DFT results

Within DFT-PBEsol, β-erbium pyrosilicate is found to have a largest spin moment on one atom of 2.882 μB. Experimentally, Er2Si2O7 (C2/m) has an ordered moment of 6.61 μB (for Er, at 0.32 K, by neutron diffraction, on a powder). Within DFT-PBE, cubic Ba8FeRh4 [Pm-3m] is found to have a largest spin moment on one atom of 2.820 μB. rhombohedral NiO (nickel monoxide) [R-3m] was studied in LDA (VWN), where its largest spin moment on one atom equals 1.222 μB. In experiments on NiO (R-3m), the ordered moment is 2 μB (rhombohedral, for Ni, neutron diffraction). CaCoCr3O8 [R-3m] was studied in PBE+U, where its largest spin moment on one atom equals 2.500 μB. cubic Ni4TiGeO8 [F-43m] (biaxially strained by +2.25% in the (111) plane) was studied in DFT-PBEsol, where its largest spin moment on one atom equals 1.523 μB, its energy relative to the unstrained cell equals 8.738 meV/atom and its mean in-plane stress, positive in tension equals 6.313 GPa. Within DFT (LDA), FeNiO2 [P2/m] is found to have a largest spin moment on one atom of 3.563 μB. orthorhombic YFe6Al6 [Immm] was studied in DFT-PBE, where its largest spin moment on one atom equals 1.870 μB. Within DFT-HSE06, tetragonal NiF2 (nickel difluoride) [P42/mnm] (keeping the VF2 lattice) is found to have a largest spin moment on one atom of 1.827 μB. Experimentally, unstrained NiF2 (rutile, P42/mnm) has an ordered moment of 2 μB (for Ni). Within DFT-PBEsol, hexagonal Co3Zn2O8 [P63mc] is found to have a largest spin moment on one atom of 0.605 μB. Within PBE+U, cubic CoHf3O4F6 [Fm-3m] is found to have a largest spin moment on one atom of 2.790 μB. Pb2TiMoO6 [Fm-3m] (on the lattice of Ba2TiMoO6) was studied in DFT (LDA) (remark: doubtful), where its largest spin moment on one atom equals 0.000 μB. orthorhombic EuH2 (europium dihydride) [Pnma] was studied in DFT-PBEsol, where its largest spin moment on one atom equals 6.580 μB. Within PBE+D3(BJ), hexagonal Mo3ReS8 [P-6m2] (biaxially strained by +3% in the (0001) plane) is found to have a largest spin moment on one atom of 0.342 μB, an energy relative to the unstrained cell of 18.27 meV/atom and a mean in-plane stress, positive in tension of 5.677 GPa. EuOs4B4 [P42/n] was studied in PBE+U, where its largest spin moment on one atom equals 6.610 μB. CoBr2 [P-3m1] was studied in DFT-HSE06, where its largest spin moment on one atom equals 2.643 μB. Measurements on CoBr2 (P-3m1) find an ordered moment of 2.8 μB (for Co, by neutron diffraction). tetragonal BiMnO3 (bismuth manganese trioxide) [P4mm] was studied in DFT-PBE, where its largest spin moment on one atom equals 3.621 μB. In experiments on BiMnO3 (monoclinic perovskite, C2), the ordered moment is 3.2 μB (for Mn, 20 K, neutron powder diffraction).